Calculations on Mo2Al in I4/mcm with HSE06 yield an elastic modulus C33 of 367.3 GPa, an elastic modulus C44 of 108.1 GPa, a Voigt-Reuss-Hill Poisson ratio ν_VRH of 0.296, a longitudinal sound velocity vl (polycrystalline) of 6.657 km s⁻¹, a transverse wave speed cT in a polycrystalline solid of 3.584 km s⁻¹ and a θD from elastic constants of 482.0 K. With r2SCAN, we obtain for NaAg3Sr2S4 in Cm a mean electronic dielectric constant ε∞ of 5.522 and a long-wavelength index of refraction (isotropic average) of 2.350. With vdW-DF3-opt2, we obtain for B2 RuAl in Pm-3m (+1.5% biaxial strain in the (110) plane, other dimensions held) (remark: without LO-TO splitting) a highest optical phonon frequency at Γ of 304 cm^-1. Calculations on ZrTeS4 in C2/m with rev-vdW-DF2 yield a minimum optical phonon frequency ω_min at the Γ point (imaginary modes negative) of 43.36 cm^-1. With MACE-MPA-0 (machine-learned potential), we obtain for YbLu3Co8 in P-4m2 a modulus of rigidity (Hill average) of 36.48 GPa, an isotropic Young's modulus in the Voigt–Reuss–Hill (VRH) scheme of 99.72 GPa, a highest zone-center phonon frequency of the computed cell of 244.0 cm^-1, a mixing energy relative to YbCo2 and LuCo2 in the Fd-3m structure of -25.02 meV/atom, a Voigt-Reuss-Hill Poisson ratio ν_VRH of 0.367 and a longitudinal sound velocity vl (polycrystalline) of 3.993 km s⁻¹. With PBEsol, we obtain for Lu2Pb2O7 in Fd-3m (on the lattice of Lu2Sn2O7) (remark: doubtful) a low-frequency dielectric constant of 17. Calculations on TaPd in P4/nmm (-1.6% uniaxial strain along [100]) with HSE06 yield a D(E) averaged from about 0.2 eV below to about 0.2 eV above EF of 0.372 states/eV per atom, an average band velocity magnitude at EF of 5.915 10⁵ m/s, a strain energy of 2.168 meV/atom and a uniaxial stress (tension positive) of -2.667 GPa. With WC, we obtain for Nb3VP4 in P3m1 a theoretical Eg of 0.0 eV. Calculations on BaLuO6Br in P312 (on the lattice of BaLuO6I) with PBEsol (remark: doubtful) yield a mean electronic dielectric constant ε∞ of 4.120 and a long-wavelength index of refraction (isotropic average) of 2.030. With SevenNet-l3i5 (machine-learned potential), we obtain for Ag2CuSnS4 in I-4 (remark: without LO-TO splitting) a highest optical phonon frequency at Γ of 304 cm^-1. With OFR2, we obtain for Zn2SnSe4 in P-42m a directionally averaged hole effective mass (harmonic mean) of 0.288 m_e. Calculations on Fe2Mn3Ni in C2/m with PET-OMat-S (machine-learned potential) (remark: not the ground state) yield a minimum optical phonon frequency ω_min at the Γ point (imaginary modes negative) of 159.1 cm^-1. With r2SCAN, we obtain for Ti2ZnSb3 in P-4m2 an enthalpy of formation of -0.4 eV/atom. With M06-SX, we obtain for PtAl3 in P-3m1 a D(E) averaged from about 0.2 eV below to about 0.2 eV above EF of 0.222 states/eV per atom and an average band velocity magnitude at EF of 9.123 10⁵ m/s. Calculations on Au3In in Pm-3m with PBEsol yield an elastic modulus C44 of 23.06 GPa, a Voigt-Reuss-Hill Poisson ratio ν_VRH of 0.438, a longitudinal sound velocity vl (polycrystalline) of 3.189 km s⁻¹, a transverse wave speed cT in a polycrystalline solid of 1.057 km s⁻¹ and a θD from elastic constants of 136.8 K. Calculations on Ca2ZnGa in Fm-3m with PBEsol yield a D(E) averaged from about 0.2 eV below to about 0.2 eV above EF of 0.560 states/eV per atom, an average band velocity magnitude at EF of 6.733 10⁵ m/s, a Drude plasma energy ħω_p averaged over directions of 5.383 eV and a (ρλ)_avg over directions of 12.70 10⁻¹⁶ Ω m². Calculations on Ta3Sn in Pm-3n (-3.6% biaxial strain in the (001) plane, other dimensions held) with r²SCAN+SOC yield a D(E) averaged from about 0.2 eV below to about 0.2 eV above EF of 0.983 states/eV per atom, a strain energy of 71.45 meV/atom and a mean in-plane stress (negative in compression) of -19.06 GPa. With HSE06, we obtain for HfRuTi2N2 in Pm a D(E) averaged from about 0.2 eV below to about 0.2 eV above EF of 0.337 states/eV per atom. Calculations on Nb2Ni in I4/mcm with PET-OMat-S (machine-learned potential) yield a modulus of rigidity (Hill average) of 58.36 GPa, an isotropic Young's modulus in the Voigt–Reuss–Hill (VRH) scheme of 158.5 GPa, an elastic modulus C11 of 261.2 GPa, an elastic modulus C12 of 152.5 GPa, an elastic modulus C13 of 139.6 GPa and an elastic modulus C33 of 289.2 GPa. Calculations on NiCu2Al in P4/mmm with optB86b-vdW yield a theoretical Eg of 0.0 eV. With PBEsol+D3(BJ), we obtain for BaSrIn2 in P4/mmm (remark: doubtful: it includes the strain energy of another functional's geometry) an enthalpy of formation of -0.4 eV/atom. Calculations on MgSnF6 in Fm-3m with MS0 yield a conduction-band effective mass of 0.62 m_e. With SG4, we obtain for Li2Pb in Cmcm a D(E) averaged from about 0.2 eV below to about 0.2 eV above EF of 0.273 states/eV per atom. Calculations on PtCu2 in P-62m (on the lattice of NiCu2) with HSE06 yield a D(E) averaged from about 0.2 eV below to about 0.2 eV above EF of 0.248 states/eV per atom. With HSE06, we obtain for SiSe2 in P4_12_12 (remark: doubtful) a volume per atom of 22 Å³ per atom. Measurements on SiSe2 (Ibam) find a volume of 28.25 Å³/atom (diffraction). Calculations on CsRbO in F-43m with HSE06 (remark: without LO-TO splitting) yield a highest optical phonon frequency at Γ of 142 cm^-1. Calculations on MgGeP2 in P-4m2 (-0.5% uniaxial strain along [100]) with PBEsol (remark: without LO-TO splitting) yield a highest optical phonon frequency at Γ of 388 cm^-1. With HISS, we obtain for Fe6AlGaSi4 in I4/mmm a D(E) averaged from about 0.4 eV below to about 0.4 eV above EF of 0.164 states/eV per atom and a mixing energy relative to Fe3AlSi2 and Fe3GaSi2 in the P4/mmm structure of -1.184 meV/atom. Calculations on AcRhH6 in R-3m with HSE06 yield an enthalpy of formation of -0.6 eV/atom. With HSE06, we obtain for Cu2InAlSe4 in I-42m a theoretical Eg of 1.2 eV. Calculations on Mn3Ge in Fm-3m with HSE06 yield a magnetization M of 3.1 μB/atom. Measurements on Mn3Ge (D0_22, I4/mmm) find a saturation moment per atom of 0.23 μB (298 K, composition Mn3.4Ge). Calculations on Au2CrO2 in P-3m1 (-0.5% biaxial strain in the (0001) plane) with WC yield a spin polarisation of the electronic states near the Fermi level of 86.60 % and a highest spin magnetic moment among all atomic sites of 2.354 μB.